crystal, space group, case, functional, remark, formation energy [eV/atom], experiment
Al2ScYN4, #166, -, DFT (LDA), -, -1.8, -
3C-CrBaO3, -, -, DFT (LDA), not the ground state; doubtful: it includes the strain energy of another functional's geometry, -2.6, -
FeCo, #74, starting from the Imma phase, DFT (PBE), -, 0.0, -
MnTe, #63, -, MS2, doubtful: it includes the strain energy of another functional's geometry, -0.2, "MnTe (P63/mmc): formation enthalpy -109 kJ/mol, or -0.563 eV per atom (at 298 K, from electromotive forces at 300–450 K)"
Ge2BiSbTe5, #1, "ordered, space group P1, 56% unlike pairs", DFT (PBEsol), -, -0.1, -
PdFeZr, #74, -, PET-OMat-S (machine-learned potential), -, -0.4, -
ZnNi3N, #221, -, SCAN, -, -0.2, -
CdZn3Se4, R3m, -, TPSS, doubtful: it includes the strain energy of another functional's geometry, -0.6, -
ZnCdGeO4, #74, -, DFT (PBEsol), -, -1.4, -
BiSe, #194, -, PET-OMat-S (machine-learned potential), -, -0.1, BiSe (P-3m1): formation enthalpy -46.1 kJ/mol (298.15 K)
Rb2SeCl3I3, R3m, -, DFT (PBEsol), -, -1.0, -
VNbTa2O10, #6, -, DFT (r2SCAN), -, -2.9, -
PtSnTe4, #164, -, PET-MAD-S 1.6 (machine-learned potential), doubtful: it includes the strain energy of another functional's geometry, -0.3, -
SnAuIn3, #8, -, DFT (LDA), doubtful: it includes the strain energy of another functional's geometry, 0.0, -
FeK2O3, #63, -, vdW-DF2, doubtful: it includes the strain energy of another functional's geometry, -1.8, -
AlH2F, #123, -, DFT (PBEsol), -, -1.1, -